Task: estimate the r2SCAN+U result for Fe2RbOF5 (No. 74).
Answer: max. atomic moment 4.06 μ_B, magnetization 0.00 T and energy of the lowest non-ferromagnetic order relative to the ferromagnetic state -131 meV per magnetic atom

Q: What does r2SCAN give for Re4LaP12 (No. 204)?
A: The max. atomic moment is 0.69 μ_B, the magnetization is 0.19 T, the spin polarization ratio at the Fermi energy (absolute value) is 80 % and the energy of the lowest non-ferromagnetic order relative to the ferromagnetic state is 48 meV per magnetic atom.

Task: estimate the r2SCAN result for CoSr2O3F (No. 65).
Answer: max. atomic moment 2.80 μ_B, magnetization 0.00 T and energy of the lowest non-ferromagnetic order relative to the ferromagnetic state -2 meV per magnetic atom
Experimentally, CoSr2O3F (alloy, I4/mmm) has an ordered moment of 3.18 μB (for Co, 3 K, neutron powder diffraction).

Task: estimate the r2SCAN result for AgF2 (P42/mnm).
Answer: max. atomic moment 0.47 μ_B, magnetization 0.00 T and energy of the lowest non-ferromagnetic order relative to the ferromagnetic state -34 meV per magnetic atom
When AgF2 (Pbca) is measured, the ordered moment is 0.7 μB (powder, for Ag, neutron diffraction).

Task: estimate the r2SCAN result for Ba3VN3 (P63/m).
Answer: max. atomic moment 0.33 μ_B, magnetization 0.07 T, spin polarization ratio at the Fermi energy (absolute value) 65 % and energy of the lowest non-ferromagnetic order relative to the ferromagnetic state 5 meV per magnetic atom

Task: estimate the r2SCAN+rVV10 result for Sr2CrOsO6 (Fm-3m).
Answer: max. atomic moment 2.18 μ_B, magnetization 0.00 T and energy of the lowest non-ferromagnetic order relative to the ferromagnetic state -340 meV per magnetic atom
In experiments on Sr2CrOsO6 (R-3), the ordered moment is 2.03 μB (for Cr, 2 K, neutron powder diffraction) and the saturation moment per atom is 0.022 μB (polycrystal, 4.5 K, vibrating-sample magnetometry up to 35 T).

Task: estimate the r2SCAN result for Zn2FeTaO6 (R3).
Answer: max. atomic moment 3.88 μ_B, magnetization 0.00 T and energy of the lowest non-ferromagnetic order relative to the ferromagnetic state -14 meV per magnetic atom

Q: What does r2SCAN+U give for Mn3B2F12 (No. 5)?
A: The max. atomic moment is 4.18 μ_B, the magnetization is 0.00 T and the energy of the lowest non-ferromagnetic order relative to the ferromagnetic state is -15 meV per magnetic atom.

Task: estimate the r2SCAN result for Ni3K2S2 (No. 166).
Answer: max. atomic moment 0.65 μ_B, magnetization 0.14 T, spin polarization ratio at the Fermi energy (absolute value) 100 % and energy of the lowest non-ferromagnetic order relative to the ferromagnetic state 1 meV per magnetic atom

Q: What does r2SCAN+rVV10 give for potassium hexafluorochromate(IV) (No. 164) (remark: the magnetic order is undecided)?
A: The max. atomic moment is 1.61 μ_B, the magnetization is 0.19 T and the energy of the lowest non-ferromagnetic order relative to the ferromagnetic state is 0.0 meV per magnetic atom.

Task: estimate the r2SCAN+U result for MgCoFe4O8 (C2/m).
Answer: max. atomic moment 3.95 μ_B, magnetization 0.24 T and energy of the lowest non-ferromagnetic order relative to the ferromagnetic state -210 meV per magnetic atom

Task: estimate the PBE result for FeTaB (No. 189).
Answer: max. atomic moment 0.90 μ_B, magnetization 0.07 T, spin polarization ratio at the Fermi energy (absolute value) 5 % and energy of the lowest non-ferromagnetic order relative to the ferromagnetic state -10 meV per magnetic atom

Q: What does r2SCAN+rVV10 give for Fe2OBr (No. 123)?
A: The max. atomic moment is 2.84 μ_B, the magnetization is 0.00 T, the spin polarization ratio at the Fermi energy (absolute value) is 0.0 % and the energy of the lowest non-ferromagnetic order relative to the ferromagnetic state is -43 meV per magnetic atom.

Q: What does r2SCAN give for Rh5Fe3 (No. 123)?
A: The max. atomic moment is 3.37 μ_B, the magnetization is 0.00 T, the spin polarization ratio at the Fermi energy (absolute value) is 0.0 % and the energy of the lowest non-ferromagnetic order relative to the ferromagnetic state is -30 meV per magnetic atom.

Q: What does r2SCAN give for FeLaCaH5 (No. 44)?
A: The max. atomic moment is 0.33 μ_B, the magnetization is 0.00 T and the energy of the lowest non-ferromagnetic order relative to the ferromagnetic state is -10 meV per magnetic atom.

Task: estimate the r2SCAN result for CmAu (No. 62).
Answer: max. atomic moment 6.92 μ_B, magnetization 0.00 T, spin polarization ratio at the Fermi energy (absolute value) 0.0 % and energy of the lowest non-ferromagnetic order relative to the ferromagnetic state -35 meV per magnetic atom

Task: estimate the r2SCAN+U result for K2MnCl2F4 (I4/mmm) (remark: the magnetic order is undecided).
Answer: max. atomic moment 2.58 μ_B, magnetization 0.18 T and energy of the lowest non-ferromagnetic order relative to the ferromagnetic state 0.0 meV per magnetic atom

Task: estimate the r2SCAN+U+rVV10 result for MnZn3O4 (No. 156).
Answer: max. atomic moment 3.95 μ_B, magnetization 0.00 T and energy of the lowest non-ferromagnetic order relative to the ferromagnetic state -159 meV per magnetic atom

Task: estimate the r2SCAN+rVV10 result for FeLi3Se2I2 (No. 26).
Answer: max. atomic moment 3.52 μ_B, magnetization 0.00 T and energy of the lowest non-ferromagnetic order relative to the ferromagnetic state -408 meV per magnetic atom

Task: estimate the r2SCAN result for CuLaSrTlO5 (No. 39).
Answer: max. atomic moment 0.49 μ_B, magnetization 0.00 T and energy of the lowest non-ferromagnetic order relative to the ferromagnetic state -72 meV per magnetic atom

Task: estimate the r2SCAN+rVV10 result for Fe2O3(OH) (P-1).
Answer: max. atomic moment 3.75 μ_B, magnetization 0.00 T and energy of the lowest non-ferromagnetic order relative to the ferromagnetic state -200 meV per magnetic atom

Q: What does PBE give for NiCs3O2 (No. 136)?
A: The max. atomic moment is 0.73 μ_B, the magnetization is 0.07 T, the spin polarization ratio at the Fermi energy (absolute value) is 100 % and the energy of the lowest non-ferromagnetic order relative to the ferromagnetic state is 3 meV per magnetic atom.

Task: estimate the r2SCAN result for Be2B9N9 (R3m).
Answer: max. atomic moment 0.10 μ_B, magnetization 0.03 T, spin polarization ratio at the Fermi energy (absolute value) 30 % and energy of the lowest non-ferromagnetic order relative to the ferromagnetic state 48 meV per magnetic atom

Q: What does r2SCAN+U+rVV10 give for MoAgCs2Cl6 (No. 146) (remark: the magnetic order is undecided)?
A: The max. atomic moment is 2.15 μ_B, the magnetization is 0.04 T and the energy of the lowest non-ferromagnetic order relative to the ferromagnetic state is -36 meV per magnetic atom.

Q: What does r2SCAN+rVV10 give for CrK4P2Br2 (No. 10)?
A: The max. atomic moment is 1.92 μ_B, the magnetization is 0.00 T and the energy of the lowest non-ferromagnetic order relative to the ferromagnetic state is -14 meV per magnetic atom.

Q: What does r2SCAN give for UNiP (P63/mmc)?
A: The max. atomic moment is 2.15 μ_B, the magnetization is 0.00 T, the spin polarization ratio at the Fermi energy (absolute value) is 0.0 % and the energy of the lowest non-ferromagnetic order relative to the ferromagnetic state is -45 meV per magnetic atom.

Task: estimate the r2SCAN+rVV10 result for NiAgF4 (No. 14) (remark: the magnetic order is undecided).
Answer: max. atomic moment 1.48 μ_B, magnetization 0.17 T, spin polarization ratio at the Fermi energy (absolute value) 96 % and energy of the lowest non-ferromagnetic order relative to the ferromagnetic state 0.0 meV per magnetic atom

Task: estimate the r2SCAN result for MnCoK2S4 (No. 82).
Answer: max. atomic moment 3.23 μ_B, magnetization 0.00 T, spin polarization ratio at the Fermi energy (absolute value) 100 % and energy of the lowest non-ferromagnetic order relative to the ferromagnetic state -191.6 meV per magnetic atom

Q: What does r2SCAN give for Li5Cr3O8 (F222)?
A: The max. atomic moment is 2.03 μ_B, the magnetization is 0.61 T, the spin polarization ratio at the Fermi energy (absolute value) is 100 % and the energy of the lowest non-ferromagnetic order relative to the ferromagnetic state is 29 meV per magnetic atom.

Q: What does r2SCAN give for Mn2KAs2 (No. 139)?
A: The max. atomic moment is 3.78 μ_B, the magnetization is 0.00 T, the spin polarization ratio at the Fermi energy (absolute value) is 0.0 % and the energy of the lowest non-ferromagnetic order relative to the ferromagnetic state is -242.2 meV per magnetic atom.

Q: What does r2SCAN give for NiCr3Sr2As4 (No. 12)?
A: The max. atomic moment is 3.05 μ_B, the magnetization is 0.00 T, the spin polarization ratio at the Fermi energy (absolute value) is 0.0 % and the energy of the lowest non-ferromagnetic order relative to the ferromagnetic state is -100 meV per magnetic atom.

Task: estimate the r2SCAN+rVV10 result for NH4WCl4 (C2).
Answer: max. atomic moment 1.12 μ_B, magnetization 0.00 T and energy of the lowest non-ferromagnetic order relative to the ferromagnetic state -123 meV per magnetic atom